{"formula": "Cs2PtI6", "sg": "Fm-3m", "xc": "DFT (r2SCAN)", "mean atomic volume [Å3/atom]": 43.0, "observed": "volume 40.73 Å³/atom (diffraction)"}